zinc-blende TaC / LDA (remark: without LO-TO splitting) / highest phonon wavenumber at q = 0 (without LO–TO splitting) 656 cm^-1
delafossite CuRhO2 [R-3m], +3.6% biaxial strain in the (0001) plane / PBE (remark: without LO-TO splitting) / highest phonon wavenumber at q = 0 (without LO–TO splitting) 663 cm^-1
rock-salt InN [Fm-3m], on the lattice of ZrN / PET-OMat-S (machine-learned potential) (remark: without LO-TO splitting) / highest phonon wavenumber at q = 0 (without LO–TO splitting) 325 cm^-1 [measured: InN (F-43m): highest zone-centre phonon = 457 cm⁻¹ (film, Raman scattering)]
CaSrZr2O6 [Pmm2] / PBE (remark: without LO-TO splitting) / highest phonon wavenumber at q = 0 (without LO–TO splitting) 738 cm^-1